The (010) surface of monoclinic MnAlB (#12) (t$_{film}$ = 5.8 Å) was studied in r²SCAN+rVV10, where its computed band gap equals 0.00 eV.
A sheet of CdMn2Br6 (P-31m) (2 layers) was studied in hybrid DFT (HSE06), where its computed band gap equals 4.12 eV.
orthorhombic MoAu$_{5}$ (#38) was studied in hybrid DFT (HSE06), where its computed band gap equals 0.00 eV.
Within HSE12, the (010) surface of monoclinic Cs$_{2}$BaCd$_{2}$Te$_{4}$ (#12) (t$_{film}$ = 7.1 Å) is found to have a computed band gap of 1.25 eV.
Within DFT (r2SCAN), the (100) surface of tetragonal Ba$_{2}$SnBi$_{2}$ (#127) (t$_{film}$ = 16.8 Å) is found to have a computed band gap of 0.00 eV.
The (010) surface of Ag2SiSeTe2 (Cmc21) (7.4 Å film) was studied in HISS, where its computed band gap equals 2.23 eV.
The (11$\bar{2}$0) surface of rhombohedral Mg$_{4}$Ag$_{3}$Sn (#166) (t$_{film}$ = 11.8 Å) was studied in HSEsol, where its computed band gap equals 0.00 eV.
trigonal ScSiTe$_{3}$ (#162) was studied in HSE06+D3, where its computed band gap equals 1.24 eV.
The (100) surface of monoclinic W$_{2}$Mo$_{9}$ (#12) (t$_{film}$ = 9.6 Å) was studied in SOGGA, where its computed band gap equals 0.00 eV.
The (10$\bar{1}$0) surface of hexagonal MgZr$_{6}$Bi$_{2}$ (#189) (t$_{film}$ = 13.5 Å) was studied in DFT (PBEsol), where its computed band gap equals 0.00 eV.
The (110) surface of cubic NbWMo$_{2}$ (#216) (t$_{film}$ = 6.7 Å) was studied in hybrid DFT (HSE06), where its computed band gap equals 0.00 eV.
Within DFT (PBEsol), the (0001) surface of trigonal Mn$_{2}$PtNi$_{9}$ (#164) (t$_{film}$ = 12.3 Å) is found to have a computed band gap of 0.00 eV.
In6P2As3Sb (P2/m) was studied in DFT-LDA, where its computed band gap equals 0.00 eV.
The (110) surface of monoclinic LaTeO$_{4}$F (#12) (t$_{film}$ = 11.8 Å) was studied in hybrid DFT (HSE06), where its computed band gap equals 5.16 eV.
The (100) surface of Rh4Ni (I4/m) (8.8 Å film) was studied in hybrid DFT (HSE06), where its computed band gap equals 0.00 eV.
Within hybrid DFT (HSE06), the (100) surface of MgAuCu2 (I4/mmm) (7.7 Å film) is found to have a computed band gap of 0.00 eV.
The (100) surface of orthorhombic Mg$_{2}$ZnSSe$_{2}$ (#36) (t$_{film}$ = 12.3 Å) was studied in hybrid DFT (HSE06), where its computed band gap equals 3.63 eV.
orthorhombic Sr$_{2}$Sn$_{2}$Bi (#65) was studied in hybrid DFT (HSE06), where its computed band gap equals 0.00 eV.
Measurements on NiMoO4 (P2/c) find a band gap of 1.7 eV (polycrystal, 295 K, optical reflectance edge). Within DFT (PBEsol), wolframite-type NiMoO$_{4}$ (#13) (remark: not the ground state; doubtful: the gap is so narrow that the bands may be crossed or inverted) is found to have a computed band gap of 0.10 eV.
The (110) surface of CoPt3 (Pmmm) (4.4 Å film) was studied in DFT (PBEsol), where its computed band gap equals 0.00 eV.
Within hybrid DFT (HSE06), CsMgBr3 (P63/mmc) is found to have a computed band gap of 5.32 eV.
Within hybrid DFT (HSE06), a thin film exposing the (10$\bar{1}$0) face of Pt$_{3}$GeBi$_{5}$ (ca. 11 Å thick, in the ordered crystal's own setting, outermost Bi sites occupied by Sb) is found to have a computed band gap of 0.00 eV.
The (100) surface of monoclinic FePd$_{6}$Zn$_{5}$ (#12) (t$_{film}$ = 13.0 Å) was studied in BEEF-vdW, where its computed band gap equals 0.00 eV.
triclinic CoPd$_{2}$Ge$_{5}$Sb$_{3}$ (#1) was studied in hybrid DFT (HSE06), where its computed band gap equals 0.00 eV.